Crystal, Symmetry, Method, Remark, Atomic volume [Å³/atom], experiment
V4GaS8, F-43m, MACE-MPA-0 (machine-learned potential), -, 17.7, volume = 17.34 Å³/atom (diffraction)
CoAl3, P4/mmm, CHGNet 0.3.0 (machine-learned potential), doubtful: it relaxed to a cell whose proportions differ from the given one's by over 8%, 14.1, -